Calculations on B2 LuIr with DFT-PBE yield a volume of 19.0 A^3/atom. As measured, LuIr (Pm-3m) has a volume of 18.46 Å³/atom (diffraction).
With DFT-PBEsol, we obtain for scheelite SrWO4 a volume of 14.4 A^3/atom.